Calculated properties

Within PBE+D3(BJ), VW3Se6Te2 (space group Pm) is found to have an average distance from the V site to its 6 nearest neighbors of 2.523 Å.
Within SevenNet-0 (machine-learned potential), TlGaBi2 (space group P4/mmm) (in the unit cell of TlInBi2) is found to have a Hill shear modulus of 3.34 GPa, a Young's modulus (Voigt–Reuss–Hill average) of 9.63 GPa, an elastic constant C11 of 34.35 GPa, an elastic constant C12 of 30.43 GPa, an elastic constant C13 of 23.95 GPa and an elastic constant C33 of 29.29 GPa.
CuO (space group P42/mmc) (sheared by +4.5% between the [110] and [001] axes) was studied in WC, where its average DOS within approximately ±0.2 eV of the Fermi level equals 0.557 states/eV per atom, its average electron speed at the Fermi level equals 2.967 10⁵ m/s, its E(ε) − E(0) equals 0.618 meV per atom and its τ equals 0.427 GPa.
Cd3Cu3P4 (space group P-42m) (at 4 GPa) was studied in r2SCAN, where its computed E_gap equals 0.00 eV.
Hf2VN3 (space group I4/mmm) was studied in PBE, where its formation enthalpy equals -1.50 eV per atom.
wurtzite InSb was studied in r2SCAN+D3(BJ), where its atomic volume equals 34.7 Å^3/atom. Experiment gives InSb (F-43m) a volume of 33.85 Å³/atom (diffraction).
SiCl3 (space group C2/m) was studied in r2SCAN+D3(BJ) (remark: without LO-TO splitting), where its highest Γ-point phonon frequency equals 620 cm⁻¹.
CdIn2Se2Te2 (space group C2) (+1.5% uniaxial strain along [100]) was studied in PBE, where its unit cell dimension a equals 8.783 Å, its b-axis length equals 12.01 Å, its lattice constant c equals 6.241 Å, its theoretical density equals 5.296 g/cc, its average nearest-neighbor distance equals 2.712 Å and its minimum first-shell distance around Te equals 2.823 Å.
Within GLLB-SC, ScInYGaN4 (space group P2/m) (-1.6% strain applied along the [100] axis) (remark: doubtful) is found to have a harmonic average of the effective mass of holes over crystal directions of 0.576 m_e.
BaPbHf2O6 (space group Pmm2) (+2.4% [001] uniaxial strain, lateral dimensions fixed) was studied in SCAN, where its computed E_gap equals 4.04 eV.
Within PET-OMat-S (machine-learned potential), wurtzite InN (space group P63mc) is found to have an elastic constant C44 of 52.71 GPa, a νH of 0.294, an empirically predicted hardness HV of 8.567 GPa, a longitudinal wave velocity of the polycrystalline aggregate of 5.408 km s⁻¹, an aggregate shear-wave velocity VS of 2.921 km s⁻¹ and a θD from the mean sound velocity of 384.5 K. In experiments on it, the Vickers hardness is 11.2 GPa and the Debye temperature is 660 K (calorimetric, fit over narrow temperature range, heat capacity Debye fit). In experiments on InN (P63mc), the C44 is 55 GPa (film, grazing-incidence inelastic x-ray scattering).
Within HSE06@PBE, GaAlO3 (space group P21) (-0.75% strain applied along the [100] axis) is found to have a computed min. direct gap of 5.200 eV. As measured, GaAlO3 (alloy, R-3c) has a band gap of 6.45 eV (film, XPS energy-loss onset).
Rb2Co3CrF12 (space group C2/m) was studied in PBE+U, where its total magnetic moment per atom equals 0.06 μ_B/atom.
Within PW91, ordered Na0.4Li0.6F (space group I4/mmm) (+3% equibiaxial strain in (001)) (remark: doubtful) is found to have a harmonic average of the effective mass of holes over crystal directions of 3.528 m_e.
LiBeAs (space group P4/nmm) (+0.75% equibiaxial strain in (110)) was studied in PBEsol+D3(BJ), where its E(ε) − E(0) equals 0.448 meV per atom and its average in-plane stress (tensile positive) equals 0.689 GPa.
HCrO2 (space group Pm) (+1.2% strain applied along the [001] axis) was studied in PBEsol, where its total magnetic moment per atom equals 0.00 μ_B/atom.
TaW3S4Se4 (space group P3m1) (sheared by +3.6% between the [1-100] and [11-20] axes) was studied in PBE+D3(BJ), where its average DOS within approximately ±0.4 eV of the Fermi level equals 0.196 states/eV per atom, its E(ε) − E(0) equals 6.287 meV per atom and its τ equals 2.984 GPa.
ordered Na2S0.5Se0.5 (space group P4/mmm) ((001) in-plane biaxial strain of +2%, no out-of-plane cell relaxation) was studied in AM05, where its average electron effective mass equals 0.26 m_e.
LaYO3 (space group P-3m1) (-0.5% equibiaxial strain in (10-10)) was studied in MACE-MPA-0 (machine-learned potential), where its atomic volume equals 15.2 Å^3/atom.
Mg2GeSiO6 (space group Cc) (+1.5% shear strain between [100] and [010]) was studied in HSEsol, where its computed min. direct gap equals 5.513 eV.
Within PBEsol, MoSiC2 (space group P3m1) ((0001) in-plane biaxial strain of +2.4%, no out-of-plane cell relaxation) is found to have an average DOS within approximately ±0.2 eV of the Fermi level of 0.313 states/eV per atom and an average electron speed at the Fermi level of 3.333 10⁵ m/s.
ordered BaZr0.5Ti0.5O3 (space group P4/mmm) (sheared by +2.4% between the [100] and [001] axes) was studied in PBEsol (remark: doubtful), where its harmonic average of the effective mass of holes over crystal directions equals 1.240 m_e.
In3Sn (space group Cmmm) was studied in PET-OMAD-S (machine-learned potential) (remark: doubtful: it relaxed to a cell whose proportions differ from the given one's by over 8%), where its minimum optical phonon frequency ω_min at the Γ point (imaginary modes negative) equals 35.21 cm⁻¹.
Within PET-OMAD-S (machine-learned potential), K3ClBr2 (space group P3m1) (31% unlike-species pairs, P3m1 ordering) is found to have an atomic volume of 33.6 Å^3/atom.
Within SevenNet-0 (machine-learned potential), Ni (space group Fm-3m) is found to have a bulk elastic modulus of 225 GPa. As measured, Ni (Fm-3m) has a bulk modulus of 190 GPa (fcc).
AlB2-type VB2 (-2% equibiaxial strain in (0001)) was studied in PBE (remark: without LO-TO splitting), where its highest Γ-point phonon frequency equals 993 cm⁻¹.
Within r2SCAN, LiGaAsCl (space group I212121) (at 6 GPa) is found to have a direction-averaged optical dielectric constant of 6.247.
Within PBEsol, Ag9Au5 (space group P3m1) is found to have a theoretical density of 13.85 g/cc, an average nearest-neighbor distance of 2.857 Å, a unit cell dimension a of 2.857 Å, a lattice constant c of 33.19 Å and an average first-shell bond length around the Au site of 2.865 Å.
Within HSE06@PBE, ordered In0.25Ga0.5Al0.25P (space group P-4m2) (+4.5% [001] uniaxial strain, lateral dimensions fixed) is found to have a computed E_gap of 1.94 eV.
InGaAlN3 (space group Imm2) was studied in MACE-MPA-0 (machine-learned potential), where its bulk elastic modulus equals 157 GPa.
LiCd (space group Fd-3m) (in the unit cell of LiAl) was studied in PBE, where its average DOS within approximately ±0.2 eV of the Fermi level equals 0.292 states/eV per atom and its average electron speed at the Fermi level equals 11.11 10⁵ m/s.
ordered Ge0.75Si0.25 (space group P3m1) was studied in PBE+D3(BJ), where its formation enthalpy equals 0.03 eV per atom.